Calculated properties

When CsRb (P4/mmm) (+2% biaxial strain in the (100) plane) is calculated with DFT-LDA, the calculated bandgap is 0.00 eV.

We ran PBE0 on tetragonal ZnCdS₂ (P-4m2, #115) and found that its calculated bandgap is 3.10 eV.

When hexagonal TaBaO₃ (P6₃/mmc, #194) is calculated with DFT (PBEsol), the calculated bandgap is 0.00 eV.

We ran GW (G0W0@PBEsol) on alpha-GaN and found that its calculated bandgap is 3.16 eV. Measurements on it find a band gap of 3.5 eV (wurtzite).

We ran DFT-LDA on trigonal Ge₅S₄Se₆ (P-3m1, #164) (+3.6% biaxial strain in the (0001) plane, other dimensions held) and found that its calculated bandgap is 0.00 eV.

We ran DFT-LDA on YScInN3 (P3m1) (-0.8% biaxial strain in the (10-10) plane) and found that its calculated bandgap is 1.08 eV.

When cubic NaKO (F-43m, #216) is calculated with r2SCAN meta-GGA, the calculated bandgap is 2.27 eV.

When CaF2-type NiSi₂ (-2.4% uniaxial strain along [001], other dimensions held) is calculated with LDA (VWN), the calculated bandgap is 0.00 eV.

We ran DFT (PBEsol) on triclinic CHfSiO₆ (P1, #1) (+3% biaxial strain in the (100) plane) and found that its calculated bandgap is 4.64 eV.

When monoclinic Li₂GeS₃ (Cc, #9) is calculated with r2SCAN meta-GGA, the calculated bandgap is 2.93 eV.

We ran HSE06@PBE on a sheet of YCl3 (+1.5% biaxial strain in its plane) and found that its calculated bandgap is 6.79 eV.

We ran rev-vdW-DF2 on hexagonal WAsI (P-6m2, #187) (on the lattice of WPI) and found that its calculated bandgap is 0.00 eV.